| Compound | Space group | System | Method | Remark | Result | observed |
|---|---|---|---|---|---|---|
| Mg2OS | Cm | - | LDA | - | calculated smallest direct gap 2.081 eV | - |
| GaAl2Sb3 | P31m | - | DD-r2SCANH | - | calculated smallest direct gap 1.241 eV | - |
| SrCu2O4 | Pmna | lattice parameters set to CaCu2O4 values | HSE06 | - | calculated smallest direct gap 2.503 eV | - |
| SrCaAgBi | F-43m | lattice parameters set to SrCaAgSb values | B3PW91 | doubtful | calculated smallest direct gap 0.620 eV | - |
| CuPN2 | I-42d | +2.25% uniaxial strain along [110] | HSE06 | - | calculated smallest direct gap 3.703 eV | - |
| anatase (titanium dioxide) | - | - | r²SCAN | - | calculated smallest direct gap 2.865 eV | smallest direct gap 3.98 eV (anatase, experiment quoted from earlier work) |
| Cs2BiOF5 | I4mm | lattice parameters set to Cs2SbOF5 values | evGW0@r2SCAN | - | calculated smallest direct gap 5.537 eV | - |
| cesium magnesium bromide (CsMgBr3) | P63/mmc | - | optB88-vdW | - | calculated smallest direct gap 4.088 eV | - |
| tellurium disulfide (TeS2) | C2 | - | HLE17 | - | calculated smallest direct gap 1.839 eV | - |
| InAl2GaAs2Sb2 | Pm | -0.75% (010) biaxial strain | HISS+SOC | - | calculated smallest direct gap 0.889 eV; energy relative to the unstrained cell 1.318 meV/atom; mean in-plane stress, positive in tension -1.052 GPa | - |
| AgAl3P2Te2 | P-4m2 | - | MGGAC | - | calculated smallest direct gap 1.471 eV | - |
| InAl5N4As2 | R3 | +2.4% (0001) biaxial strain | evGW@r2SCAN | - | calculated smallest direct gap 2.665 eV | - |
| BaBr3 | P-1 | - | evGW0@PBEsol | - | calculated smallest direct gap 4.319 eV | - |
| YScO3 | R3c | - | HSE06 | - | calculated smallest direct gap 6.262 eV | - |
| In6AlAs6Sb | R3m | 1 GPa | HISS+SOC | doubtful: the gap is so narrow that the bands may be crossed or inverted | calculated smallest direct gap 0.122 eV | - |
| GaAl2PAs2 | I-4m2 | -1% uniaxial strain along [001] | DD-r2SCANH | - | calculated smallest direct gap 2.259 eV | - |
| Pb2SnSTe2 | P3m1 | 6 GPa | HSE06 | - | calculated smallest direct gap 0.438 eV | - |
| In6WO12 | R-3 | +3% (0001) biaxial strain | HSE06 | - | calculated smallest direct gap 3.568 eV | - |
| gallium telluride (GaTe) | R-3m | - | HSE06+D3(BJ) | - | calculated smallest direct gap 1.250 eV | GaTe (P63/mmc): smallest direct gap 1.45 eV (film, optical transmission) |
| lanthanum oxyselenide (La2O2Se) | P-3m1 | - | HSE06 | - | calculated smallest direct gap 3.645 eV | - |
| strontium metavanadate (SrV2O6) | C2/m | 6 GPa | HSE06 | - | calculated smallest direct gap 4.075 eV | - |
| Na2TiSe3 | Imm2 | - | PBE0+SOC | - | calculated smallest direct gap 3.385 eV | - |
| InAl4SbAs4 | Imm2 | +1% (001) biaxial strain | sX-LDA | - | calculated smallest direct gap 1.227 eV | - |
| KMg4Sb3 | P4/mmm | 2 GPa | WC | - | calculated smallest direct gap 0.852 eV | - |
| ordered Sn0.4Si0.6 | Imm2 | 1.5 GPa | HISS | doubtful | calculated smallest direct gap 0.350 eV | - |
| Ag2CdSiSSe3 | Cm | -1% (001) biaxial strain | r²SCAN | - | calculated smallest direct gap 1.067 eV | - |
| LuScCu2O4 | P-3m1 | - | HISS+SOC | - | calculated smallest direct gap 4.503 eV | - |
| aluminum arsenate (AlAsO4) | I-4 | - | DD-r2SCANH | - | calculated smallest direct gap 9.404 eV | - |
| PbCd3Se2S2 | C2 | shear strain of +1.5% between the [001] and [010] directions | B3LYP | - | calculated smallest direct gap 3.054 eV | - |
| AgCuAl2S4 | I-42m | - | HISS | - | calculated smallest direct gap 3.263 eV; hole mass (harmonic mean over directions) 0.665 m_e; shear modulus (Hill average) 30.03 GPa; Young's modulus (Hill average) 79.96 GPa; elastic constant C11 106.2 GPa; elastic constant C12 72.13 GPa | - |
| ordered AlP0.6As0.4 | R3m | -1.2% (0001) biaxial strain | HSE06 | - | calculated smallest direct gap 3.085 eV | - |
| In2GaAlP3Sb | Cm | +1% (001) biaxial strain | r²SCAN | - | calculated smallest direct gap 0.639 eV | - |